compound; space group; case; measured; theory; remark; result
A15 Nb3Al; Pm-3n; -; a = 5.197 Å; PBE0; -; lattice constant a 5.157 Å
cubic TmZn; Pm-3m; -; -; BLYP; -; formation energy -0.37 eV per atom
Bi3O4Cl; C2/c; -; -; DFT (r2SCAN); -; formation energy -1.35 eV per atom
rock-salt LaN; Fm-3m; -; volume = 18.62 Å³/atom (diffraction); optB86b-vdW; -; volume 18.4 Å³ per atom
KTP-type TlTiO(PO4); -; -; volume = 13.72 Å³/atom (293 K, diffraction); hybrid DFT (HSE06); -; volume 14.0 Å³ per atom
zinc-blende CdTe; -; structure from r2SCAN with the rVV10 vdW correction; band gap = 1.45 eV (cubic); an optimally tuned hybrid with spin-orbit coupling; -; theoretical least direct gap 1.61 eV
Ca3Cr2Si3O12; Ia-3d; -; bulk modulus = 162 GPa (uvarovite, garnet, single crystal, 298 K, adiabatic); B3LYP; -; bulk modulus 153 GPa
fcc Pb; -; -; longitudinal speed of sound = 2160 m/s (293 K), transverse speed of sound = 0.69 km/s (298 K), Debye temperature = 105 K (low-temperature value); optB86b-vdW; -; "longitudinal speed of sound 2.34 km/s; transverse speed of sound 1.05 km/s; Debye temperature 111 K"
cubic CoS2; Pa-3; -; a = 5.53 Å (cP12); r²SCAN-L; -; lattice constant a 5.544 Å
orthorhombic Ba2InSbSe5; Cmc21; -; volume = 29.56 Å³/atom (153 K, diffraction); DFT (PBE); -; volume 31.0 Å³ per atom
tetragonal RuIn3; P42/mnm; -; Debye temperature = 258 K (single crystal, calorimetric, specific heat); r²SCAN+rVV10; -; "longitudinal speed of sound 4.55 km/s; transverse speed of sound 2.57 km/s; Debye temperature 302 K"
cubic Ca4Al6WO16; I-43m; -; a = 9.29 Å (diffraction); BEEF-vdW; -; lattice constant a 9.470 Å
cyanospinel K2Hg(CN)4; -; -; -; optB88-vdW; -; "isotropic shear modulus 1.87 GPa; isotropic Young's modulus 5.42 GPa; isotropic Poisson's ratio 0.451; elastic constant C11 22.4 GPa; elastic constant C12 16.6 GPa; elastic constant C13 16.6 GPa"
cubic AlP; -; -; a = 5.46 Å (cubic); DFT (r2SCAN); -; lattice constant a 5.476 Å
tetragonal Nb5Si3; I4/mcm; -; formation enthalpy = -116 kcal/mol, or -0.6288 eV/atom (298 K); DFT (r2SCAN); -; formation energy -0.74 eV per atom
hexagonal MgB2; -; -; -; AM05; without LO-TO splitting; highest zone-center phonon frequency 694 cm⁻¹
linnaeite (Co3S4); -; -; -; hybrid DFT (HSE06); -; theoretical least direct gap 2.28 eV
cubic Pd3Pb; Pm-3m; -; a = 4.022 Å (ordered Cu3Au type); RPBE; -; lattice constant a 4.152 Å
α-MoO3; Pnma; on the r2SCAN+rVV10 structure; optical gap = 3.05 eV (approximate); DD-RSH-CAM with spin-orbit coupling; -; theoretical band gap 4.17 eV
orthorhombic CeTe3; Cmcm; -; -; DFT (r2SCAN); in its own antiferromagnetic order; net magnetic moment 0.00 μB per atom
orthorhombic RbSb; P212121; -; volume = 42.17 Å³/atom (diffraction); DFT (PBE); -; volume 44.9 Å³ per atom
hexagonal LaBr3; -; -; formation enthalpy = -907.2 kJ/mol; BLYP; -; formation energy -2.06 eV per atom
Eu3Fe5O12 garnet; -; -; shear modulus = 74.5 GPa (garnet, 298 K, Hill average of single-crystal stiffnesses), Young's modulus = 192.6 GPa (garnet, 298 K, Hill average of single-crystal stiffnesses), Poisson's ratio = 0.293 (garnet, 298 K, Hill average of single-crystal stiffnesses), C11 = 251 GPa (garnet), C12 = 107 GPa (garnet); revPBE+D3; -; "isotropic shear modulus 56.2 GPa; isotropic Young's modulus 147 GPa; isotropic Poisson's ratio 0.311; elastic constant C11 206 GPa; elastic constant C12 91.6 GPa; elastic constant C13 91.6 GPa"
ZnGa2O4 spinel; -; -; -; MS2; -; formation energy -1.82 eV per atom
face-centered cubic Ir; -; -; a = 3.839 Å (fcc, synthetic); r²SCAN+D3; -; lattice constant a 3.831 Å
chalcopyrite CuGaSe2; -; -; volume = 21.76 Å³/atom (293 K, diffraction); HSE06+D3; -; volume 21.2 Å³ per atom
rhombohedral CsGeCl3; R3m; -; -; rev-vdW-DF2; -; formation energy -1.53 eV per atom
beta-Mg2Si; -; -; refractive index = 3.65; HSEsol; of the electrons alone, at long wavelengths; "refractive index 3.59; birefringence 0.000"
CaCuP2O7; P21/c; -; static permittivity = 7.33 (ceramic, microwave frequency); hybrid DFT (HSE06); -; static dielectric constant 7.8
monoclinic InCl3; C2/m; -; a = 6.415, b = 11.09, c = 6.292 Å (229.99 K, X-ray diffraction, on the paper's own axes); B3LYP; it relaxed far from the starting structure; "lattice constant a 6.637 Å; lattice constant b 11.496 Å; lattice constant c 9.936 Å; cell angle β 102.11 degrees"
hexagonal VCo3; P63/mmc; -; -; RPBE; -; net magnetic moment 0.46 μB per atom
Ba2SmInTe5; Cmc21; -; a = 4.535, b = 20.151, c = 14.086 Å (153 K, diffraction, on the paper's own axes); vdW-DF2; -; "lattice constant a 4.719 Å; lattice constant b 21.157 Å; lattice constant c 14.752 Å"